Simulation summary

The (010) surface plane of α-CaH2 (5.3-Å-thick slab) was studied in RPBE, where its ionization energy equals 4.2 eV. The (11-20) surface plane of trigonal CaBe2CS (P3m1) (3.4-Å-thick slab) was studied in HSE06@PBE, where its ionization energy equals 3.3 eV. A free-standing 2D crystal of HfZr2SeS5 was studied in HSE, where its ionization energy equals 6.7 eV. The (010) surface plane of monoclinic InGaAl2Sb4 (Cm) (6.6-Å-thick slab) was studied in r²SCAN, where its ionization energy equals 5.0 eV. Within revPBE, the (100) surface plane of TiO2-II (9.2-Å-thick slab) is found to have an ionization energy of 7.6 eV. In the lab, TiO2 (anatase, I41/amd) shows an ionisation energy of 7.3 eV (valence band maximum relative to vacuum). A free-standing 2D crystal of 1T-SnSSe (thickness 1 layer) was studied in DFT-LDA (remark: doubtful), where its ionization energy equals 6.1 eV. A free-standing 2D crystal of rhombohedral GeSe (R3m) (2-layer slab) was studied in DFT-LDA (remark: doubtful), where its ionization energy equals 4.8 eV. Measurements on GeSe (orthorhombic (GeS-type, Pnma)) find an ionisation energy of 5.47 eV (photoemission). Within r²SCAN, a sheet of Ge2AsP is found to have an ionization energy of 5.7 eV. A film with its surfaces parallel to the (11-20) planes of In2PSb (film thickness ~9 Å, {110}-oriented with respect to the parent cubic axes, As in place of the outermost Sb) was studied in PBE+D4 (remark: doubtful: the smearing may have much effect on the result), where its ionization energy equals 5.0 eV. The (11-20) surface plane of trigonal CaAl2Si2 (P-3m1) (8.3-Å-thick slab) was studied in DFT-LDA, where its ionization energy equals 4.0 eV. Within HSE06@PBE, a film with its surfaces parallel to the (001) planes of NaCl (ca. 14 Å thick) is found to have an ionization energy of 7.7 eV. The (100) surface plane of monoclinic LiCuO2 (C2/m) (5.0-Å-thick slab) was studied in GGA-PBEsol, where its ionization energy equals 6.1 eV. The (110) surface plane of chalcopyrite CuGaSe2 (I-42d) (13.8-Å-thick slab) was studied in GGA-PBEsol, where its ionization energy equals 5.1 eV. The (10-10) surface of wurtzite CdTe (P63mc) (15.7 Å film) was studied in GGA-PBE, where its ionization energy equals 5.2 eV. When CdTe (F-43m) is measured, the ionisation energy is 5.78 eV. Within HSEsol, the (0001) surface plane of trigonal Te (6.0-Å-thick slab) is found to have an ionization energy of 6.0 eV. Measurements on Te (P3121) find an ionisation energy of 4.9 eV (photoemission threshold). Within HSE06@PBE, the (100) surface plane of orthorhombic CdZnO2 (Pmn21) (10.2-Å-thick slab) is found to have an ionization energy of 7.2 eV.